formula & space group & case & experimental value & method & remark & cell volume per atom [Å³/atom] \\
\hline
Fe$_{5}$Mn$_{2}$Pt & Amm2, no. 38 & - & - & PBEsol & - & 11.6 \\
Hg & C2/m, no. 12 & - & Hg (P21/c): volume 45.13 Å³/atom (diffraction) & PBE & doubtful & 30.4 \\
Zn3GeO4 & Cm & at 2 GPa & - & PET-OMat-S (machine-learned potential) & - & 13.1 \\
HfO$_{6}$Pb$_{2}$Ti & P4mm, no. 99 & +1.5% biaxial strain parallel to (001) & - & LDA & - & 13.1 \\
HfZrSe4 & P-3m1 & - & - & PET-OMat-S+D3(BJ) (machine-learned potential) & - & 24.3 \\
In$_{2}$S$_{3}$Sb$_{2}$Te$_{3}$ & Cm, no. 8 & - & - & PET-OMat-S (machine-learned potential) & - & 31.1 \\
hexagonal Si$_{2}$Y & - & - & volume 17.53 Å³/atom (diffraction) & PBEsol & - & 18.6 \\
PbSiO4 & I41md & - & - & MACE-MPA-0 (machine-learned potential) & - & 11.5 \\
MgCoO2 & R-3m & - & - & MACE-MPA-0 (machine-learned potential) & - & 9.9 \\
BC$_{2}$Hf$_{3}$ & I4/mmm, no. 139 & - & - & PBE & - & 13.0 \\
hexagonal MoP & - & - & volume 14.35 Å³/atom (diffraction) & PET-MAD-S 1.6 (machine-learned potential) & - & 14.4 \\
cementite (Fe3C) & Pnma & - & volume 9.68 Å³/atom (160 K, diffraction) & PET-OMat-S (machine-learned potential) & - & 9.4 \\
As$_{2}$GaIn & P3m1, no. 156 & - & - & PBE & - & 26.7 \\
BaCaZr$_{2}$O$_{6}$ & I$\bar{4}$2m, tetragonal & - & - & r2SCAN & - & 14.0 \\
CrLi$_{4}$O$_{4}$Tl & Fmm2, no. 42 & - & - & PBE+U & - & 12.4 \\
CNSc$_{2}$ & R-3m, no. 166 & - & - & RPBE & - & 12.5 \\
rock-salt PSc & Fm-3m, no. 225 & - & volume 18.74 Å³/atom (diffraction) & PBEsol & - & 18.1 \\
TiFe & Pm-3m & - & volume 13.18 Å³/atom (diffraction) & PBE & - & 12.8 \\
trigonal TaReS$_3$Te & #156 & - & - & r²SCAN+D3(BJ)-ATM & - & 19.8 \\
Tl2Ga2Se3Te & P3m1 & -2.4% uniaxial strain along [11-20] & - & PBE+D3(BJ) & - & 28.3 \\
W3MoSe8 & Pmm2 & +1.5% biaxial strain in the (010) plane & - & PBE+D3(BJ) & - & 20.3 \\
CoInNb$_{2}$S$_{2}$ & Pm, no. 6 & +1.5% biaxial strain parallel to (001) & - & SevenNet-0 (machine-learned potential) & - & 16.9 \\
Ba$_{2}$Hf$_{3}$O$_{12}$Zr$_{2}$ & R-3, no. 148 & - & - & PET-OMat-S (machine-learned potential) & - & 14.4 \\
CaMnO$_{4}$Sn & Imma, no. 74 & +2% [100] uniaxial strain & - & LDA & - & 13.3 \\